First-principles data

hybrid DFT (HSE06) gives GaHf2Sb3 in P-4m2 (under an applied pressure of 1.5 GPa) a lowest optical phonon at the zone centre (negative if imaginary) of 80.72 cm⁻¹.
DFT (r2SCAN) gives MgO3Ti in Cmc2_1 a volume of 10.3 Å³ per atom. As measured, MgO3Ti (R-3) has a volume of 10.25 Å³/atom (diffraction).